Ga2SeS [P-3m1]
functional: GW (G0W0 from PBEsol)
calculated bandgap: 2.1 eV

KNaSe [F-43m]
functional: HSE06@PBE
calculated bandgap: 2.9 eV

Sn2N2S [Immm]
functional: PW91
remark: doubtful
DOS near E_F (about ±0.2 eV): 0.010 states/eV per atom

Cd6S5Se [P3m1]
functional: GGA-PBEsol
atomic volume: 25 Å3/atom

In4SbAs3 [P3m1], -0.8% biaxial strain in the (0001) plane
functional: GGA-PBE
atomic volume: 31 Å3/atom

Fe2P-type CoNiP
functional: PET-OMat-S (machine-learned potential)
atomic volume: 11 Å3/atom

BiNbAs2I2 [Imm2]
functional: PET-OMAD-S (machine-learned potential)
bulk modulus B_0: 16 GPa

bismuth antimonide [Fm-3m]
functional: WC
remark: doubtful
DOS near E_F (about ±0.2 eV): 0.169 states/eV per atom

PtPdNi2Ge4 [Pm]
functional: PET-OMat-S (machine-learned potential)
atomic volume: 15 Å3/atom

gamma-Nb4N3 [I4/mmm], -1.5% biaxial strain in the (110) plane
functional: PW91
DOS near E_F (about ±0.2 eV): 0.406 states/eV per atom

BaLaNi2O6 [P4/mmm]
functional: GGA-PBE
atomic volume: 12 Å3/atom

InSi2N [P63/mmc]
functional: GGA-PBE
density ρ: 5.069 g cm⁻³
average nearest-neighbor distance: 2.348 Å
lattice constant a: 2.944 Å
unit-cell parameter c: 16.14 Å
average distance from the Si site to its 3 nearest neighbors: 2.149 Å

wurtzite zinc(II) selenide [P6_3mc]
functional: GGA-PBE
G_H: 26.79 GPa
isotropic Young's modulus in the Voigt–Reuss–Hill (VRH) scheme: 69.57 GPa
C11: 95.56 GPa
C12: 43.11 GPa
C13: 32.06 GPa
expt.: ZnSe (F-43m): shear modulus 28.9 GPa (polycrystal, ultrasonic pulse-echo overlap), Young's modulus 69 GPa

Fe3Co2 [I4/mmm], +0.75% biaxial strain in the (001) plane
functional: GGA-PBE
net magnetization: 2.3 Bohr magnetons per atom

Nb2CuAl [Pmmm], +1% biaxial strain in the (001) plane
functional: r2SCAN meta-GGA
DOS near E_F (about ±0.2 eV): 0.624 states/eV per atom
E_strained − E_unstrained: 2.724 meV per atom
avg. in-plane stress (+ = tension): 2.583 GPa

BAl2Sb2As [P3m1]
functional: PBE+D4
atomic volume: 24 Å3/atom